DFT results

Crystal & Symmetry & Case & Theory & Remark & Result & lab value \\
\hline
Cd3MgSe3S & R3m & - & r2SCAN+D3(BJ)-ATM & - & total (electronic + ionic) dielectric constant 9 & - \\
Au2Ta & P6/mmm & - & DFT-LDA & - & V/N 16 Å3/atom & - \\
Rh2Sb & P63/mmc & - & HSE12s & - & DOS within ~0.2 eV of EF 0.440 states/eV per atom & - \\
MgCa3C6 & Pm & - & PBEsol+D3(BJ) & - & hole effective mass (harmonic mean over directions) 1.202 m₀ & - \\
IrO2 & P42/mnm & +2% uniaxial strain along [100] & vdW-DF-cx & without LO-TO splitting & top zone-centre optical mode 763 cm^-1 & unstrained IrO2 (rutile, P42/mnm): highest zone-centre phonon = 752 cm⁻¹ (Raman scattering) \\
ZrLuGe & P4/nmm & - & hybrid DFT (HSE06) & - & calculated Eg 0.0 eV & - \\
half-Heusler RhTiSb & - & - & DFT (PBEsol) & - & hole effective mass (harmonic mean over directions) 0.694 m₀; Voigt–Reuss–Hill shear modulus 60.75 GPa; modulus of elasticity (Hill average) 161.5 GPa; elastic modulus C11 230.2 GPa; elastic modulus C12 121.2 GPa & - \\
ZnAgIn2Ba & I4mm & on the lattice of BaMg2AgZn & hybrid DFT (HSE06) & without LO-TO splitting & top zone-centre optical mode 133 cm^-1 & - \\
NiPSe & Pmn2_1 & - & MACE-MPA-0 (machine-learned potential) & - & min. optical phonon freq. at Γ (imag. as negative) 105.2 cm^-1 & - \\
GaNi4Nb & C2/m & -1% biaxial strain in the (010) plane & SevenNet-0 (machine-learned potential) & - & E(ε) − E(0) 0.951 meV atom⁻¹; ⟨σ∥⟩ (tension positive) -1.242 GPa & - \\
1T-hafnium diselenide & - & - & r2SCAN+D3(BJ) & - & V/N 25 Å3/atom & - \\
Hf3SiC & Pm-3m & - & DFT (PBEsol) & - & min. optical phonon freq. at Γ (imag. as negative) 36.58 cm^-1 & - \\
AgCuC2 & C2/m & - & DFT (PBEsol) & - & Voigt-Reuss-Hill Poisson ratio ν_VRH 0.390; aggregate compressional wave velocity VP 5.424 km/s; polycrystalline transverse sound velocity 2.306 km/s; Debye characteristic temperature from elastic data 345.5 K & - \\
Cs2H2FCl3 & Fmm2 & -2.4% uniaxial strain along [100] & DFT-LDA & - & V/N 25 Å3/atom & - \\
NaKBr2 & Fm-3m & - & DFT (PBEsol) & - & E_f -1.7 eV per atom & - \\
c-zirconium(IV) nitride & - & - & hybrid DFT (HSE06) & - & calculated Eg^dir 1.556 eV & band gap = 1.6 eV (cubic Th3P4 type, direct; spectroscopy combined with theory, soft X-ray spectroscopy) \\
Ba2LuPO6 & Fm-3m & +1.6% biaxial strain in the (001) plane, other dimensions held & optPBE-vdW & - & min. optical phonon freq. at Γ (imag. as negative) 127.0 cm^-1 & - \\
TlSbTe2 & R3m & - & HISS & - & V/N 34 Å3/atom & TlSbTe2 (R-3m): volume = 32.93 Å³/atom (diffraction) \\
BiAlCd2O6 & R3 & - & DFT (PBEsol) & - & hole effective mass (harmonic mean over directions) 1.900 m₀; Voigt–Reuss–Hill shear modulus 70.57 GPa; modulus of elasticity (Hill average) 183.2 GPa; elastic modulus C11 292.4 GPa; elastic modulus C12 134.6 GPa & - \\
VRh3 & Pm-3m & - & optB88-vdW & - & DOS within ~0.2 eV of EF 0.639 states/eV per atom; average vF 4.708 10⁵ m/s & - \\
AlGa4P4As & Imm2 & - & DFT (r2SCAN) & - & maximum distance from Ga to its first-shell neighbors 2.426 Å & - \\
Sn2SSe2Te & P3m1 & - & LAK & doubtful: it includes the strain energy of another functional's geometry & E_f -0.2 eV per atom & - \\
Ir4ZrHf3As4 & P-43m & - & PET-OMAD-S (machine-learned potential) & - & Voigt–Reuss–Hill shear modulus 48.48 GPa; modulus of elasticity (Hill average) 130.9 GPa; maximum zone-centre vibrational frequency of the computational cell 232.8 cm^-1; energy of mixing ΔE_mix (reference states: ZrIrAs and HfIrAs, both in space group F-43m) -1.005 meV atom⁻¹; Voigt-Reuss-Hill Poisson ratio ν_VRH 0.350; aggregate compressional wave velocity VP 4.105 km/s & - \\
hexagonal molybdenum phosphide & - & -2% biaxial strain in the (11-20) plane & PET-OMat-S (machine-learned potential) & - & E(ε) − E(0) 16.84 meV atom⁻¹; ⟨σ∥⟩ (tension positive) -9.452 GPa & - \\
Nb6CN5 & Amm2 & - & DFT (r2SCAN) & - & intrinsic resistivity at 300 K 23 μΩ·cm & - \\
YZr2Al & P4/mmm & - & DFT (PBEsol) & - & intrinsic resistivity at 300 K 44 μΩ·cm & - \\
InCu2Sn4 & R-3m & - & r2SCAN+SOC & - & V/N 23 Å3/atom & - \\
MnAlSi & Pnma & - & DFT (PBEsol) & doubtful & average electron effective mass 1.25 m₀ & - \\
BaAu2Si2 & I4/mmm & - & PET-MAD-S 1.6 (machine-learned potential) & without LO-TO splitting & top zone-centre optical mode 318 cm^-1 & - \\
Al5P3As2 & Imm2 & - & WC & doubtful: it includes the strain energy of another functional's geometry & E_f -0.5 eV per atom & - \\
SmAs2O4Br & P4/mmm & - & DFT (r2SCAN) & - & largest local magnetic moment (spin contribution) 4.933 Bohr magnetons & - \\
Tl2Sr3As4 & C2/m & - & hybrid DFT (HSE06) & doubtful: it includes the strain energy of another functional's geometry & E_f -0.7 eV per atom & - \\